First-principles data

InSbTe3 in R3m, two-dimensional (2D) nanosheet, 2-layer
functional: PBEsol+D3(BJ)
remark: doubtful
DOS near E_F (about ±0.2 eV): 0.129 states/eV per atom

cubic potassium tantalate, V_Ta^0, 40-atom supercell, elemental reference states
functional: r²SCAN
formation enthalpy: 19.6 eV

palladium disulfide (PdS2) in Pbca
functional: GGA-PBEsol
cell parameter a: 5.466 Å
unit-cell edge length b: 5.542 Å
c lattice constant: 7.398 Å
density: 5.054 g cm⁻³
mean nearest-neighbour (NN) spacing: 2.170 Å
shortest interatomic distance d_min: 2.097 Å
experiment: a = 5.46, b = 5.541, c = 7.531 Å (diffraction, on the paper's own axes), density 4.71 g/cm³ (orthorhombic)

Mo2W(001) surface in I4/mmm, film thickness 14.1 Å
functional: GGA-PBE
remark: doubtful: it includes the strain energy of another functional's geometry
γ_surf: 6.8 J/m^2

ordered Cd0.5Zn0.5S0.5Se0.5 in R3m
functional: Stillinger-Weber (force field)
volume per atom: 24 Å³/atom

Bi3Sr(111) surface in Pm-3m, film thickness 8.6 Å
functional: revPBE+D3(BJ)
remark: doubtful: it includes the strain energy of another functional's geometry
γ_surf: 0.8 J/m^2

BrCd2ClH2O2(11-20) surface in P3m1, film thickness 3.7 Å
functional: GGA-PBEsol
γ_surf: 0.3 J/m^2

AlCuTi2 in Pmmm, Al_Cu^0, 32-atom supercell
functional: LDA
DOS near E_F (about ±0.4 eV): 0.919 states/eV per atom

ordered Mg0.5Cd0.5Cu2SiSe4 in Pm
functional: GGA-PBE
m_e*: 0.09 mₑ

BiSbSeTe2 in C2/m, two-dimensional (2D) nanosheet, 3-layer
functional: MACE-MPA-0+D3(BJ) (machine-learned potential)
energy of cleavage: 0.4 J/m^2

ordered Sn0.5Si0.25Ge0.25O2 in Immm
functional: GGA-PBE
cell parameter a: 6.054 Å
unit-cell edge length b: 6.436 Å
c lattice constant: 6.562 Å
density: 6.054 g cm⁻³
mean nearest-neighbour (NN) spacing: 1.885 Å
average distance from Sn to its 6 nearest neighbors: 2.059 Å

chalcopyrite silver aluminum selenide(110) surface, film thickness 4.3 Å
functional: GGA-PBEsol
ionization potential (IP): 6.2 eV

As6BGa5 in P31m
functional: GGA-PBEsol
volume per atom: 21 Å³/atom

AsBiGaIn(11-20) surface in R3m, film thickness 11.0 Å
functional: r2SCAN+D4
remark: doubtful: it includes the strain energy of another functional's geometry
γ_surf: 0.6 J/m^2

ordered In0.4Ga0.2Al0.4P(11-20) surface in R3m, film thickness 4.0 Å
functional: GGA-PBE
mean nearest-neighbour (NN) spacing: 2.354 Å
z_max − z_min of the slab's atomic positions: 2.698 Å
shortest interatomic distance d_min: 2.303 Å

AsBrCd2(11-20) surface in P3m1, film thickness 6.2 Å
functional: GGA-PBE
remark: doubtful: it includes the strain energy of another functional's geometry
γ_surf: 0.3 J/m^2